Simulation summary

- Fe (Fm-3m), (111) surface, 5.9 Å film: DFT (PBEsol) (remark: doubtful) surface energy per unit area 3.05 J m-2; vs expt.: Fe (phase not stated): mean surface energy = 1.95 J/m² (crystal-vapor)
- graphite (C) (P63/mmc), sheet, 2 layers: DFT (LDA) (remark: without LO-TO splitting) ω_max(Γ) 1616 1/cm
- Sn2GeSe6 (C2/m, No. 12), isolated sheet, layer number N = 1: hybrid DFT (HSE06) calculated VBM–CBM gap 1.06 eV
- WMoTe4 (Cm), sheet, 1 layer: vdW-DF-cx conduction-band effective mass 0.44 m₀
- wurtzite InN (P63mc), (11-20) surface, 5.3 Å film: DFT (LDA) surface energy per unit area 1.68 J m-2
- Mg3ZnO4 (Cmmm), neutral Mg vacancy (site 1 of 2), 32-atom cell: r²SCAN+D3(BJ) cell spin magnetic moment 2 Bohr magnetons, highest spin moment of any atom 0.230 Bohr magnetons
- Al2GaAs2P (Cm, No. 8): GFN1-xTB (tight binding) compression modulus 65 GPa
- BiTeF (P63mc, No. 186), As_Te, substituted fraction x = 1/8: DFT (LDA) calculated largest eigenvalue gap in the neighborhood of the Fermi level 0.571 eV, calculated energy of the lowest unoccupied state relative to the highest occupied state 0.000 eV
- rock salt silver chloride (Fm-3m, No. 225), neutral V_Cl, Ag-rich limit, 32-atom supercell: PBEsol+D3(BJ) formation energy E_f 0.64 eV
- NbTaP2 (P-6m2, No. 187), Hf_Ta, substituted fraction x = 1/9: DFT (PBE) density of states within about 0.4 eV of the Fermi energy 0.300 states/eV per atom
- Ge7Si5 (P3m1, No. 156): GFN1-xTB (tight binding) compression modulus 75 GPa
- Sc4Y3N7 (R3m, No. 160), Zr_Y (site 3 of 3), substituted fraction x = 1/9: DFT (r2SCAN) ΔE_sub -0.73 eV
- LiAg3O2 (Ibam), neutral Ag vacancy (8-fold site), 24-atom cell: DFT (PBE) average outward displacement of the defect's nearest neighbors 0.126 Å, maximum atomic displacement in the host lattice 0.142 Å
- Zn2SSe (P3m1, No. 156), I_Se (site 2 of 2), substituted fraction x = 1/8: DFT (PBEsol) ΔE_sub 1.97 eV
- InAl2P2As (P3m1), (11-20) surface, 6.0 Å film: DFT (PBEsol) electron affinity (EA) 4.97 eV
- PbSi2Ge3 (Imm2, No. 44), (010)-oriented surface, t_film = 12.2 Å: DFT (PBEsol) density of states within about 0.2 eV of the Fermi energy 0.209 states/eV per atom
- InAlGa10P10As2 (P1, No. 1): DFT (PBEsol) compression modulus 74 GPa
- low quartz (silica): DFT (r2SCAN) calculated lowest direct bandgap 6.662 eV; vs expt.: SiO2 (P42/mnm): optical gap = 8.75 eV (single crystal, 290 K, optical absorption threshold)
- Ga4PAsSb2 (Cm, No. 8), (010)-oriented surface, t_film = 4.1 Å: HSE06@PBE calculated VBM–CBM gap 1.88 eV
- Ru2FePb (Fm-3m), (110) surface, 4.4 Å film: PET-OMat-S (machine-learned potential) surface energy per unit area 1.12 J m-2
- manganese phosphorus triselenide (C2/m, No. 12): DFT (LDA) (remark: not the ground state) density of states within about 0.2 eV of the Fermi energy 0.293 states/eV per atom, spin polarization near EF 27.17 %, highest spin moment of any atom 4.415 Bohr magnetons; vs expt.: MnPSe3 (layered rhombohedral, R-3): ordered moment = 4.666 μB (powder, for Mn, 15 K, neutron magnetic PDF)
- HfZrS2Se2 (P2/m): GLLB-SC conduction-band effective mass 0.48 m₀
- Al6Co (C2/m, No. 12), (100)-oriented surface, t_film = 12.9 Å: DFT (PBE) density of states within about 0.2 eV of the Fermi energy 0.389 states/eV per atom
- zirconium disulfide (P21/c, No. 14), (001)-oriented surface, t_film = 15.6 Å: HSE06@PBE calculated lowest direct bandgap 2.094 eV
- tellurium, (10-11)-oriented film, ~10 Å thick: DFT (PBEsol) work function Φ 4.38 eV
- B6P (R-3m), (10-11) surface, 9.5 Å film: SCAN (remark: doubtful: it includes the strain energy of another functional's geometry) surface energy per unit area 3.59 J m-2
- Cu2SrAs2 (I4/mmm, No. 139), (100)-oriented surface, t_film = 6.2 Å: DFT (PBEsol) calculated VBM–CBM gap 0.00 eV; vs expt.: bulk Cu2SrAs2 (I4/mmm): band gap = 0 eV (a metal, no gap)
- Ni9PtFe2 (P-3m1, No. 164), (0001)-oriented surface, t_film = 18.6 Å: DFT (PBE) surface energy per unit area 2.10 J m-2
- Al2Ga4N3As3 (P3m1, No. 156): DFT (PBEsol) density of states within about 0.4 eV of the Fermi energy 0.093 states/eV per atom
- CuIn2O4 (Fd-3m), neutral O interstitial, 28-atom cell: DFT (LDA) (remark: doubtful) density of states within about 0.4 eV of the Fermi energy 0.456 states/eV per atom, spin polarization near EF -36.40 %
- SnNiAg2 (P4/nmm, No. 129), (100)-oriented surface, t_film = 6.3 Å: DFT (LDA) density of states within about 0.2 eV of the Fermi energy 0.639 states/eV per atom
- SiGe5N8 (Pm, No. 6): DFT (PBEsol) lattice parameter along the a axis 7.969 Å, unit-cell edge length b 3.054 Å, unit-cell parameter c 7.985 Å